## CuAu-ordered copper aluminum selenide
N12-SX results
computed direct band gap: 1.998 eV
observed: CuAlSe2 (I-42d): band gap 2.74 eV (single crystal, 77 K, photoreflectance A exciton)

## Nb<sub>4</sub>Mo (P-1, No. 2)
DFT (r2SCAN) results
mean density of states in a window of roughly ±0.4 eV centred on E<sub>F</sub>: 1.092 states/eV per atom